* orthorhombic Sr3Ni6Sb4P2 in Immm, orthorhombic: HSE calculated VBM–CBM gap 0.00 eV
* monoclinic Ca8Zr3RuO16 in C2/m, monoclinic: r²SCAN calculated VBM–CBM gap 0.96 eV
* Y5Ga3 in C2/c: r²SCAN calculated VBM–CBM gap 0.00 eV
* Ba2Hf3S8 in C2/m: G0W0 with spin-orbit coupling calculated VBM–CBM gap 3.11 eV
* orthorhombic Sr2SnSe4 in Ama2, orthorhombic: DD-r2SCANH with spin-orbit coupling calculated VBM–CBM gap 3.33 eV
* trigonal BiSiTe3 in P-31m, trigonal: optB86b-vdW calculated VBM–CBM gap 0.58 eV; vs expt.: BiSiTe3 (R-3): band gap = 0.25 eV (infrared absorption edge)
* hexagonal Na3Sr3GaAs4 in P63mc, hexagonal: an optimally tuned hybrid with spin-orbit coupling calculated VBM–CBM gap 1.30 eV
* HfMoN2 in Pmmn: HSE calculated VBM–CBM gap 0.00 eV
* TaSbO4 in Pnna: HSE calculated VBM–CBM gap 4.15 eV; vs expt.: TaSbO4 (phase not stated): band gap = 3.7 eV (powder)
* triclinic Bi8TaSb7O32 in P-1, triclinic: G0W0 with spin-orbit coupling calculated VBM–CBM gap 4.36 eV
* monoclinic LiBiBr4 in P2/c, monoclinic: r²SCAN calculated VBM–CBM gap 3.16 eV
* rhombohedral FeZrF6 in R-3, rhombohedral: HSE calculated VBM–CBM gap 3.88 eV
* monoclinic Y2Te4O11 in C2/c, monoclinic: HSE calculated VBM–CBM gap 4.64 eV
* Ag3PO4 in P-43n: DD-r2SCANH with spin-orbit coupling calculated VBM–CBM gap 2.75 eV
* monoclinic TiCu6Zn in C2/m, monoclinic: r2SCAN+rVV10 calculated VBM–CBM gap 0.00 eV
* GaTe in R-3m: HSE calculated VBM–CBM gap 0.85 eV; vs expt.: GaTe (layered, C2/m): band gap = 1.66 eV (300 K)
* BaZn2O3 in Cmc21: an optimally tuned hybrid with spin-orbit coupling calculated VBM–CBM gap 4.21 eV
* tetragonal CaSiP2 in P41212, tetragonal: HSEsol calculated VBM–CBM gap 1.63 eV
* monoclinic Ag2HgSnTe2S2 in C2, monoclinic: HSE calculated VBM–CBM gap 0.65 eV
* tetragonal Ag2InBO4 in I-4, tetragonal: HSE calculated VBM–CBM gap 1.40 eV
* triclinic CoGe15Te8Se8 in P1, triclinic: r²SCAN calculated VBM–CBM gap 0.43 eV
* AgCuGa2O4 in P-6m2: HSE06 with spin-orbit coupling calculated VBM–CBM gap 1.63 eV
* Ga15Mo8SbO48 in Fmm2: r2SCANh calculated VBM–CBM gap 0.74 eV
* SrSbO2Cl in Cmcm: DD-r2SCANH with spin-orbit coupling calculated VBM–CBM gap 5.30 eV